Simulation summary

2H-WTe2 in P63/mmc, sheet, 4 layers
functional: DFT (LDA)
remark: doubtful
me*: 0.45 m_e

zirconium nitride, film with its surfaces parallel to the (101̄0) planes, about 8 Å thick, with Ta for the outermost Zr
functional: rev-vdW-DF2
DOS near EF (about ±0.2 eV): 0.302 states/eV per atom

InPb in C2/m, (010) surface, 6.9 Å film
functional: DFT-PBEsol
surface formation energy: 0.44 J/m^2

monoclinic CdHf₄Pt in C2/m, No. 12, (100) surface plane, 16.9 Å film
functional: DFT-r2SCAN
remark: doubtful: it includes the strain energy of another functional's geometry
surface formation energy: 2.78 J/m^2

tetragonal zirconia, (101) surface plane, 5.9 Å film
functional: rigid-ion Morse (force field)
remark: doubtful: this method may have relaxed the cell to another structure than the given one
surface formation energy: 1.58 J/m^2
measured: ZrO2 (tetragonal, P42/nmc): mean surface energy 0.9 J/m² (powder, nanostructure, surface enthalpy, nanocrystalline, area from XRD crystallite size, oxide melt solution calorimetry)

Na6CdCl8 in Fm-3m
functional: DFT-PBE
average volume per atom: 24.5 Å^3/atom

α-quartz silica in P3₂21, No. 154, (0001) surface plane, 5.5 Å film
functional: DFT-HSE06
calculated VBM–CBM gap: 5.06 eV
measured: bulk SiO2 (quartz, P3121): band gap 9.0 eV (approximate)

BiSbSeTe2 in R3m
functional: revPBE
calculated energy separation between the highest filled and lowest empty states: 0.161 eV

high-temperature clinoenstatite (magnesium metasilicate) in C2/c, No. 15
functional: PET-OMat-S (machine-learned potential)
average volume per atom: 11.2 Å^3/atom
measured: MgSiO3 (Pbca): volume 10.39 Å³/atom (diffraction)

C14 Mg₂Y
functional: DFT-PBE
remark: doubtful: it includes the strain energy of another functional's geometry
ΔHf: -0.10 eV per atom
measured: formation enthalpy -42.61 kJ/mol (calorimetry)

tetragonal ordered Al₀.₅In₀.₂₅Ga₀.₂₅Sb in P4̄2m, No. 111
functional: DFT-r2SCAN
calculated density: 4.905 g/cc
average nearest-neighbor distance: 2.695 Å
lattice parameter along the a axis: 6.268 Å
c lattice constant: 6.251 Å
avg. distance from Al to its 4 NNs: 2.686 Å
avg. distance from Ga to its 4 NNs: 2.678 Å

GeSc2Te4 in I-4m2
functional: WC
remark: doubtful: the gap is so narrow that the bands may be crossed or inverted
calculated VBM–CBM gap: 0.11 eV

3C-silicon carbide in F4̄3m, No. 216, Bi_Si, 1 in 27
functional: DFT-PBE
lattice parameter along the a axis: 4.418 Å
average nearest-neighbor distance at the 4-coordinate dopant site: 2.148 Å
relative change in volume per atom: 2.171 %

SnSeS in Imma
functional: DFT-PBE
θD from the mean sound velocity: 235.4 K

hexagonal Co₂Fe in P6̄m2, No. 187, (112̄0) surface plane, 6.1 Å film
functional: DFT-PBEsol
work function Φ: 4.44 eV

CoSbS in P213, (001) surface, 8.8 Å film
functional: LAK
remark: doubtful: it includes the strain energy of another functional's geometry
surface formation energy: 0.80 J/m^2

monoclinic Ga₂Ni₃Sb₂ in C2/m, No. 12, (110) surface plane, 7.3 Å film
functional: DFT (LDA)
work function Φ: 4.62 eV

tetragonal N₅NbTi₃Zr in I4mm, No. 107, S_N (next to 1 Nb and 5 Ti), 10% S
functional: rev-vdW-DF2
DOS near EF (about ±0.4 eV): 0.429 states/eV per atom

trigonal CGeSi in P3m1, No. 156, (112̄0) surface plane, 9.9 Å film
functional: DFT-PBE
work function Φ: 4.21 eV

trigonal CdMg₃O₆Zn₂ in P3m1, No. 156, neutral V_O (next to 1 Mg and 3 Zn), 36-atom cell
functional: DFT-PBE
calculated widest band gap in the vicinity of the Fermi level: 0.689 eV
calculated energy separation between the highest filled and lowest empty states: 0.689 eV

trigonal MoPtSe₃Te in P3m1, No. 156, neutral V_Mo, 24-atom cell, from the pure elements
functional: DFT (LDA)
remark: doubtful: it includes the strain energy of another functional's geometry
energy of formation: 3.43 eV

tetragonal GeN₄Si₂ in I4̄2d, No. 122, B_Si, 1 in 8
functional: DFT-PBEsol
lattice parameter along the a axis: 6.484 Å
c lattice constant: 6.590 Å
average nearest-neighbor distance at the 4-coordinate dopant site: 1.596 Å
relative change in volume per atom: -2.552 %

monoclinic Al₂Ga₃InN₆ in Cm, No. 8, neutral Nᵢ, 24-atom cell
functional: DFT (LDA)
total spin magnetic moment of the cell: 1 μB
maximum local spin moment: 0.618 μB

TiSeTe in P-6m2, P substituting for Te, 1 in 8
functional: rev-vdW-DF2
lattice parameter along the a axis: 3.598 Å
c lattice constant: 13.11 Å
average nearest-neighbor distance at the 3-coordinate dopant site: 2.424 Å
relative change in volume per atom: 0.398 %

orthorhombic SRO in Imma, No. 74
functional: HSE03
maximum local spin moment: 1.147 μB
measured: SrRuO3 (Pnma): ordered moment 1.4 μB (for Ru, neutron powder diffraction)

cubic Be₄CdCu in F4̄3m, No. 216, neutral Cu_Be, 24-atom cell, from the pure elements
functional: WC
remark: doubtful: it includes the strain energy of another functional's geometry
energy of formation: -0.63 eV

NiSi2 in Fm-3m, neutral Ni vacancy, 24-atom cell, Si-rich
functional: DFT-PBEsol
energy of formation: 1.08 eV

rhombohedral gallium(II) sulfide in R3̄m, No. 166, neutral Sᵢ, under +2.4% of biaxial strain in the (0001) plane, 52-atom cell, S-rich
functional: PBEsol+D3
remark: doubtful: it includes the strain energy of another functional's geometry
energy of formation: 1.12 eV

tetragonal AgFSeSr in P4/nmm, No. 129, (100) surface plane, 10.5 Å film
functional: GLLB-SC
calculated VBM–CBM gap: 2.10 eV

orthorhombic FeNi₂Pt in Pmmm, No. 47, (110) surface plane, 4.2 Å film
functional: SevenNet-l3i5 (machine-learned potential)
surface formation energy: 1.61 J/m^2

Y3NbO7 in Cmcm
functional: rSCAN
remark: doubtful: it includes the strain energy of another functional's geometry
ΔHf: -3.70 eV per atom

trigonal MoN₂Ta in P3̄m1, No. 164
functional: DFT (LDA)
DOS near EF (about ±0.4 eV): 0.388 states/eV per atom